Task: estimate the GGA-PBEsol result for LuRbTe2 (space group #194).
Answer: static εr 13.1

Task: estimate the r²SCAN+rVV10 result for HfSTe (space group #39).
Answer: E_form -1.40 eV atom⁻¹

Q: What does DFT-LDA give for C16H24Cl4CuN2 (space group C2)?
A: The calculated VBM–CBM gap is 0.90 eV.
Measurements on C16H24Cl4CuN2 (C2) find an optical gap of 2.53 eV (ligand-to-metal charge-transfer edge).

Task: estimate the MACE-MPA-0 (machine-learned potential) result for AlCr3FeZnSe8 (space group #160) (remark: not the ground state).
Answer: Voigt–Reuss–Hill shear modulus 27.59 GPa, E_Hill 72.72 GPa, elastic modulus C11 108.3 GPa, elastic modulus C12 49.83 GPa, elastic modulus C13 43.43 GPa and elastic modulus C33 108.9 GPa

Q: What does r²SCAN+rVV10 give for Mo2W2Se3Te5 (space group #156) (-3% isotropic strain within the (0001) plane)?
A: The E_strain is 25.95 meV/atom and the avg. in-plane stress (+ = tension) is -6.055 GPa.

Task: estimate the optB88-vdW result for epsilon-Ag3Sn (space group Pmmn).
Answer: calculated VBM–CBM gap 0.00 eV
When Ag3Sn (Pmmn) is measured, the band gap is 0 eV (a metal, no gap).

Q: What does r²SCAN0 give for CaSr2I6 (space group #12)?
A: The calculated minimum vertical band gap is 5.858 eV.

Task: estimate the r²SCAN result for La5As4Sb (space group #139).
Answer: V/N 30.9 Å³/atom

Q: What does GGA-PBEsol give for Mg2HgZnS4 (space group P3m1)?
A: The elastic modulus C13 is 45.04 GPa, the elastic modulus C33 is 104.3 GPa, the elastic modulus C44 is 16.59 GPa, the ν_VRH is 0.359, the longitudinal wave velocity of the polycrystalline aggregate is 4.639 km/s and the transverse wave speed cT in a polycrystalline solid is 2.177 km/s.

Task: estimate the GGA-PBEsol result for W6Hf7O30 (space group #143).
Answer: frequency of the lowest Γ-point optical mode (negative values denote imaginary frequencies) 42.61 cm-1

Q: What does HSE give for IrVSe4 (space group #12)?
A: The highest spin magnetic moment among all atomic sites is 1.216 μ_B.

Q: What does r²SCAN give for InB4N5 (space group #44)?
A: The V/N is 7.4 Å³/atom.